First-principles data

When Fe$_7$C$_3$ (space group Pnma) is calculated with DFT-PBE, the second-order elastic constant C$_{33}$ is 418 GPa, the second-order elastic constant C$_{44}$ is 113 GPa and the second-order elastic constant C$_{66}$ is 58.8 GPa. When rutile TiO2 (space group P42/mnm) is calculated with vdW-DF3-opt2, the cell parameter a is 4.608 angstrom and the lattice parameter c is 2.953 angstrom. When it is measured, a = 4.593, c = 2.961 Å (rutile). When Fe$_2$BP$_3$O$_{12}$ (space group P6$_3$/m) is calculated with B3LYP (remark: in its own antiferromagnetic order), the magnetic moment per atom is 0.00 μB per atom. We ran DFT-PBE on rocksalt YbS and found that its Γ-point TO mode frequency is 215 cm^-1. In experiments on it, the zone-centre TO phonon is 199 cm⁻¹ (IR). We ran B3LYP on Cr2O3 (space group R-3c) and found that its mean atomic volume is 9.9 Å³ per atom. When Cr2O3 (R-3c) is measured, the volume is 9.64 Å³/atom (298 K, diffraction). We ran HSE06+D3 on pyrochlore La$_2$Zr$_2$O$_7$ and found that its calculated lowest direct bandgap is 5.65 eV. We ran B3LYP on cubic perovskite LiBaF$_3$ and found that its calculated band gap is 9.07 eV. Experiment gives it a band gap of 9.8 eV. When rock-salt RbCl (space group Fm-3m) is calculated with revPBE+D3, the highest Γ-point phonon frequency including LO-TO splitting is 167 cm^-1 and the zone-center LO phonon frequency is 167 cm^-1. Measurements on it find a zone-centre LO phonon of 173 cm⁻¹ (infrared reflectivity oscillator fit). We ran r2SCAN+rVV10 on LiSn2As2 (space group R-3m) and found that its v$_L$ is 3.44 km/s, its transverse sound velocity is 1.81 km/s and its T$_D$ is 202 K. We ran LAK on hexagonal InGaO$_3$ and found that its ΔH$_f$ is -2.06 eV per atom. We ran B3LYP on Cs$_2$AgF$_4$ (space group Cmce) and found that its ΔH$_f$ is -2.27 eV per atom. We ran PBE0 on gamma-CsPbI$_3$ (space group Pnma) and found that its calculated band gap is 2.96 eV.